We ran GGA-PBEsol on ordered Sc₀.₇₅Al₀.₂₅N in Cmmm, No. 65 (-1.5% (001) biaxial strain, out-of-plane dimension fixed) (remark: doubtful: the gap is so narrow that the bands may be crossed or inverted) and found that its calculated band gap is 0.06 eV.
We ran GGA-PBEsol on CsRb₅Au₂Br₄ in C2/m, No. 12 (-1% isotropic strain within the (001) plane) and found that its lowest optical phonon at the zone centre (negative if imaginary) is 32.10 cm⁻¹, its mean electronic relative permittivity is 3.005 and its long-wavelength refractive index (mean over directions) is 1.734.
We ran r²SCAN on BaMg₂ZnGa in I4mm, No. 107 and found that its resistivity from phonons at 300 K (in the basal plane) is 36.40 μΩ cm, its resistivity from phonons at 300 K (along c) is 18.90 μΩ cm, its electron-phonon coupling constant λ is 0.407 and its electrons' mean free path at 300 K is 7.166 nm.
When TiWV2Ge2 in P4mm is calculated with PET-MAD-S 1.6 (machine-learned potential) (remark: doubtful: the cell is unstable against strain in DFT), the shear modulus (Hill average) is 50.23 GPa, the Young's modulus (Hill average) is 137.9 GPa, the elastic constant C11 is 216.7 GPa, the elastic constant C12 is 209.4 GPa, the elastic constant C13 is 105.1 GPa and the elastic constant C33 is 350.1 GPa.
When ordered W₀.₂₅Mo₀.₇₅ in Immm, No. 71 is calculated with r²SCAN, the density of states within about 0.4 eV of the Fermi level is 0.553 states/eV per atom and the highest zone-centre vibration of the computed cell is 271.0 cm⁻¹.
When Sc₃CoAl₃Ge₂ in P-62m, No. 189 is calculated with SevenNet-l3i5 (machine-learned potential), the lowest optical phonon at the zone centre (negative if imaginary) is 121.2 cm⁻¹.
We ran HSE on Mg₂Cu₆B in Fm-3m, No. 225 and found that its density of states within about 0.2 eV of the Fermi level is 0.218 states/eV per atom.
When Sr2IrZn in Amm2 is calculated with r²SCAN, the formation energy is -0.30 eV per atom.
When cobalt sulfarsenide (CoAsS) in Pmn2₁, No. 31 is calculated with TM, the density of states within about 0.2 eV of the Fermi level is 0.055 states/eV per atom.
When Ta₂NbIr in Fm-3m, No. 225 is calculated with SevenNet-0 (machine-learned potential), the formation energy is -0.35 eV per atom.
We ran GGA-PBEsol on BaAl₂C₂ in P-3m1, No. 164 (remark: without LO-TO splitting) and found that its highest zone-center phonon frequency is 541 cm⁻¹.
When Cd₄Zn₃S₅Te₂ in R3m, No. 160 (-1% isotropic strain within the (0001) plane) is calculated with PET-OMat-S+D3(BJ) (machine-learned potential) (remark: without LO-TO splitting), the highest zone-center phonon frequency is 323 cm⁻¹.
When KBrCl₂ in P6₃/mmc, No. 194 is calculated with LDA, the hole mass (harmonic mean over directions) is 1.994 m_e, the elastic constant C11 is 14.34 GPa, the elastic constant C12 is 11.41 GPa, the elastic constant C13 is 14.23 GPa and the elastic constant C33 is 31.00 GPa.
When Ag2Zn3Al3 in R32 is calculated with PET-OMAD-S (machine-learned potential) (remark: without LO-TO splitting), the highest zone-center phonon frequency is 366 cm⁻¹.
When MgCa₂F₆ in P-31m, No. 162 ([0001] axis strained uniaxially by +3%) is calculated with r²SCAN (remark: without LO-TO splitting), the highest zone-center phonon frequency is 434 cm⁻¹.
When CaHfCu2 in P4/mmm is calculated with WC, the density of states within about 0.2 eV of the Fermi level is 0.799 states/eV per atom and the mean Fermi velocity is 3.170 10⁵ m/s.
When VRu2Zn in Fm-3m (at 10 GPa) is calculated with HSE (remark: without LO-TO splitting), the highest zone-center phonon frequency is 259 cm⁻¹.
We ran SG4 on Li₂Ag₂TiS₄ in I-42m, No. 121 and found that its calculated band gap is 1.56 eV.
When PbSeS in Ima2, No. 46 is calculated with BEEF-vdW, the volume is 26.7 Å³ per atom.
We ran r²SCAN on Ti₂CO in R3m, No. 160 and found that its volume is 10.0 Å³ per atom.
When SrSF in C2/m is calculated with PET-MAD-S 1.6 (machine-learned potential), the shear modulus (Hill average) is 23.88 GPa, the Young's modulus (Hill average) is 60.41 GPa, the Poisson's ratio (Hill average) is 0.265, the longitudinal speed of sound in a polycrystal is 4.385 km/s, the transverse speed of sound in a polycrystal is 2.479 km/s and the elastic Debye temperature is 303.6 K.
When ordered Mg₀.₅Cd₀.₅Se in P-4m2, No. 115 is calculated with GGA-PBEsol (remark: without LO-TO splitting), the highest zone-center phonon frequency is 310 cm⁻¹.
We ran GFN1-xTB (tight binding) on GeSi10C in P3m1 (-0.75% biaxial strain in the (11-20) plane) (remark: without LO-TO splitting) and found that its highest zone-center phonon frequency is 649 cm⁻¹.
We ran LDA on Ta₂Ge in I4/mmm, No. 139 and found that its formation energy is -0.18 eV per atom.
When AgZn₂AlS₂O₂ in Fmm2, No. 42 is calculated with r²SCAN, the mean electron effective mass is 0.24 electron masses.
When lutetium orthovanadate (LuVO₄) in P2/c, No. 13 is calculated with GGA-PBEsol, the volume is 10.8 Å³ per atom. When LuVO4 (I41/amd) is measured, the volume is 12.80 Å³/atom (298 K, diffraction).
We ran HSEsol on Na₂TaBiO₆ in R3, No. 146 and found that its calculated band gap is 2.71 eV.
We ran r²SCAN on Zr₄O in Pm-3m, No. 221 and found that its volume is 18.9 Å³ per atom.
When zinc titanium nitride (ZnTiN₂) in I-42d, No. 122 (+3% isotropic strain within the (001) plane) is calculated with PBEsol on HSE06 bands with spin–orbit coupling, the electron mobility at 300 K (mean over directions) is 127.9 cm²/(V s), the electron mobility at 300 K (in the strained plane, on average) is 138.0 cm²/(V s), the electron mobility at 300 K (normal to the strained plane) is 107.8 cm²/(V s), the hole mobility at 300 K (mean over directions) is 14.56 cm²/(V s), the hole mobility at 300 K (in the strained plane, on average) is 16.63 cm²/(V s) and the hole mobility at 300 K (normal to the strained plane) is 10.43 cm²/(V s).
When In₂Ge₂Te₇ in Fd-3m, No. 227 is calculated with r²SCAN, the density of states within about 0.4 eV of the Fermi level is 0.788 states/eV per atom.
When Ca₄SiGeO₈ in F222, No. 22 is calculated with rigid-ion Morse (force field), the bulk modulus is 96 GPa.
We ran PBEsol+D3(BJ) on Ag₂CuGaF₆ in C2/m, No. 12 and found that its calculated smallest direct gap is 1.214 eV.